First-principles data

DFT (PBE) predicts that K6ZnSe4 (P63mc) (-1.5% biaxial strain in the (0001) plane) has a harmonic average of the effective mass of holes over crystal directions of 1.186 mₑ, a strain energy per atom of 1.883 meV/atom and a mean in-plane stress (negative in compression) of -0.582 GPa.
DFT (PBEsol) predicts that La4O3P2 (P-6m2) has a formation energy of -2.4 eV atom⁻¹.
DFT (PBE) gives As2Ga2In3Sb3 (R3m) a calculated density of 5.290 g/cc, a mean nearest-neighbour distance of 2.691 angstrom, an a-axis lattice constant of 4.454 angstrom, a c of 54.76 angstrom and an average distance from the Ga site to its 4 nearest neighbors of 2.646 angstrom.
DFT (PBE) predicts that AuAg3 (Cmmm) (+1.5% uniaxial strain along [001]) has a cell volume per atom of 18 Å3/atom.
HSE06@PBE predicts that LaNb2O8Y (P2) (+1.5% biaxial strain in the (100) plane) has a theoretical min. direct gap of 5.649 eV.
DFT-LDA gives cubic Laves phase Pd2Sr (on the lattice of CaPd2) a theoretical bandgap of 0.0 eV.
DFT (PBEsol) gives NaCoO2 (R3m) an E − E(R-3m) of 33.62 meV/atom.
SevenNet-0 (machine-learned potential) predicts that Cu6SnGe (Pmm2) (+3% uniaxial strain along [001]) has a cell volume per atom of 14 Å3/atom.
optB88-vdW gives zinc-blende CdSe (F-43m) a cell volume per atom of 30 Å3/atom. When CdSe (P63mc) is measured, the volume is 28.05 Å³/atom (diffraction).
MACE-MPA-0 (machine-learned potential) predicts that TiTaWN3 (Pm) has a modulus of rigidity (Hill average) of 133.9 GPa, an E_VRH of 354.7 GPa, a νH of 0.324, a longitudinal sound speed in the polycrystalline material of 6.441 km/s, a polycrystalline transverse sound velocity of 3.287 km/s and an elastic Debye temperature θD of 506.4 K.
PBE+D3(BJ) predicts that monoclinic InSe (C2/m) (+1.2% biaxial strain in the (001) plane) has a lowest ω_opt(Γ) (< 0 if imaginary) of 46.56 1/cm.
GLLB-SC gives O5WZr (I4mm) (at 10 GPa) a theoretical bandgap of 3.8 eV.
MACE-MPA-0 (machine-learned potential) predicts that V3NbC4 (P4/mmm) has a second-order elastic constant C44 of 148.0 GPa.
HSE06@PBE gives ordered AlAs0.5Sb0.5 (R3m) (+0.8% biaxial strain in the (10-10) plane) a theoretical bandgap of 0.9 eV.
r2SCAN meta-GGA gives Mo2N4WZr (P2/m) (at 1.5 GPa) a density of states N(E) averaged over approximately EF ± 0.2 eV of 0.446 states/eV per atom.
DFT (PBE) gives beta-Ge3N4 (+3% uniaxial strain along [0001]) a theoretical min. direct gap of 1.472 eV.